First-principles data

With PBE+D3(BJ), we obtain for 1T-titanium diselenide (P-3m1) a mean density of states in a window of roughly ±0.2 eV centred on EF of 0.315 states/eV per atom, a mean magnitude of the group velocity on the Fermi surface of 4.186 10⁵ m/s, a Hill-averaged shear modulus GH of 30.85 GPa, a modulus of elasticity (Hill average) of 75.01 GPa, a C11 of 117.0 GPa and a C12 of 25.55 GPa. In the lab, it shows a C11 of 120 GPa and a C12 of 42 GPa (trigonal, single crystal, inelastic neutron scattering). With r2SCAN, we obtain for monoclinic lithium vanadium chromium fluoride (Li6V2CrF18) (C2/m) a maximum local spin moment of 2.220 Bohr magnetons. Calculations on rhombohedral Cd2AsI (R3m) (on the lattice of Cd2AsBr) with optB88-vdW yield a C44 of 7.75 GPa and a Poisson's ratio (Voigt–Reuss–Hill average) of 0.353. With PBE, we obtain for tetragonal MnS (manganese sulfide) (I-4m2) an a-axis lattice constant of 3.912 Å, a c-axis length of 5.378 Å, a mass density of 3.510 g/cm^3 and an average distance from each atom to its closest neighbor of 2.374 Å. As measured, MnS (α, cubic, Fm-3m) has a density of 4 g/cm³ (298 K). With PET-OMat-S (machine-learned potential), we obtain for rhombohedral GaIn4AsSb4 (R-3m) (remark: without LO-TO splitting) a highest phonon wavenumber at q = 0 (without LO–TO splitting) of 116 cm^-1. Calculations on MnVAsSb (P3m1) (at 4 GPa) with PET-OMat-S (machine-learned potential) yield a cell volume per atom of 17.3 Å^3/atom. Calculations on trigonal GeBi2Sb2Se7 (P3m1) (+4.5% shear strain between [1-100] and [0001]) with rev-vdW-DF2 (remark: doubtful: the gap is so narrow that the bands may be crossed or inverted) yield a calculated Eg^dir of 0.053 eV. With PET-OMAD-S (machine-learned potential), we obtain for trigonal indium gallium antimonide (InGaSb2) (P3m1) a compression modulus of 44 GPa. With PBE, we obtain for orthorhombic HfZrO4 (HZO) (Pban) an enthalpy of formation of -3.47 eV atom⁻¹. With PBEsol, we obtain for cubic antiperovskite SnCa3O a compression modulus of 60 GPa. Calculations on orthorhombic AlGaNP (Pmc21) with PBE yield a mass density of 3.817 g/cm^3, an average distance from each atom to its closest neighbor of 2.067 Å, an a-axis lattice constant of 3.496 Å, a length of lattice vector b of 6.118 Å, a c-axis length of 5.763 Å and a P-site bond length averaged over the 4 nearest neighbours of 2.341 Å. With PBEsol, we obtain for Cu2ZnGeTe4 (I-42m) (at 4 GPa) a cell volume per atom of 25.1 Å^3/atom. With PBEsol, we obtain for Nb2Se5 (I4/mmm) a cell volume per atom of 39.0 Å^3/atom. With RPBE, we obtain for beta-tin silicon (remark: doubtful: it includes the strain energy of another functional's geometry) an energy difference ΔE relative to the diamond-type (A4) structure of 376.3 meV/atom. Calculations on rhombohedral yttrium scandium aluminum nitride (Y2Sc2Al3N7) (R-3m) (+3.6% shear strain between [1-100] and [0001]) with PBE yield an average distance from each atom to its closest neighbor of 2.183 Å, a min. Y–1NN distance of 2.329 Å and a longest center-to-vertex distance in the Y coordination polyhedron of 2.379 Å. Calculations on monoclinic Ag-Cu-Ni-Sn compound AgCu4NiSn2 (Pm) (+1.6% biaxial strain in the (010) plane, other dimensions held) with MACE-MPA-0 (machine-learned potential) yield a strain energy of 5.043 meV/atom and a mean in-plane normal stress in the tension-positive convention of 3.187 GPa. With PBE, we obtain for orthorhombic terbium nickel silicide (TbNi4Si) (Cmmm) (-0.5% biaxial strain in the (001) plane) a magnetic moment per atom of 1.02 μB/atom. Calculations on C40 chromium disilicide (+1% uniaxial strain along [0001]) with RPBE yield a calculated band-gap energy of 0.39 eV. Experimentally, unstrained CrSi2 (P6222) has a band gap of 0.36 eV (single crystal, indirect, optical). Calculations on triclinic potassium molybdenum sulfide (KMoS2) (P-1) with SevenNet-l3i5 (machine-learned potential) (remark: doubtful) yield a Hill-averaged shear modulus GH of 31.93 GPa, a modulus of elasticity (Hill average) of 84.45 GPa, a Poisson's ratio (Voigt–Reuss–Hill average) of 0.323, an aggregate compressional wave velocity VP of 5.415 km/s, a speed of sound (shear waves, polycrystal) of 2.772 km/s and a Debye temperature from elastic constants of 341.1 K. Calculations on orthorhombic SnGeSi2O8 (Imm2) (at 5 GPa) with PBEsol yield a cell volume per atom of 9.1 Å^3/atom. With r2SCAN, we obtain for a two-dimensional crystal of niobium tungsten selenide (NbW3Se8) (on the lattice of NbW3S8) a calculated band-gap energy of 0.00 eV. With PET-MAD-S 1.6+D3(BJ) (machine-learned potential), we obtain for hexagonal GaBe2N2Cl (P-6m2) a cell volume per atom of 9.7 Å^3/atom. With r2SCAN, we obtain for tetragonal PbSnSeTe (P4/mmm) an enthalpy of formation of -0.41 eV atom⁻¹. With PBE, we obtain for rhombohedral Ta2Li16N8O (R-3) (+0.75% biaxial strain in the (0001) plane) a hole conductivity effective mass (directional harmonic mean) of 2.872 m_e, a strain energy of 0.415 meV/atom and a mean in-plane normal stress in the tension-positive convention of 1.145 GPa.